Computed values

1. Zr2Rh in I4/mcm, Au substituting for Rh, 1 in 8: r²SCAN energy of substitution 0.44 eV
2. Ag2Al5 in R-3m, neutral Al vacancy (site 1 of 3), 28-atom cell: vdW-DF-cx density of electronic states g(E) within roughly 0.4 eV on either side of the Fermi level 0.323 states/eV per atom
3. 2H ε-GaSe, two-dimensional structure, 4 layers: LDA ionization potential 5.40 eV; vs experiment: GaSe (P-6m2): ionisation energy = 5.4 eV (ultraviolet photoemission in ultrahigh vacuum)
4. MgZn2O3 in P3m1, neutral O vacancy (site 5 of 6), 36-atom cell, from the pure elements: PBEsol formation energy E_f 3.82 eV
5. Sr₃P₄ in Fdd2: PBEsol heat of formation -1.00 eV/atom
6. LuB₂, (112̄0) surface slab, about 10 Å thick: PBEsol workfunction 3.45 eV
7. ScPdSb, (110) film, about 9 Å thick (on the ordered crystal's own axes), with Ta for the outermost Sb: PBEsol density of electronic states g(E) within roughly 0.2 eV on either side of the Fermi level 0.788 states/eV per atom
8. ordered Ge₀.₂₅Si₀.₇₅ in P3m1, P(Ge) defect, under -1.5% of biaxial strain in the (0001) plane, 1 in 9: PET-OMat-S (machine-learned potential) energy of substitution -0.09 eV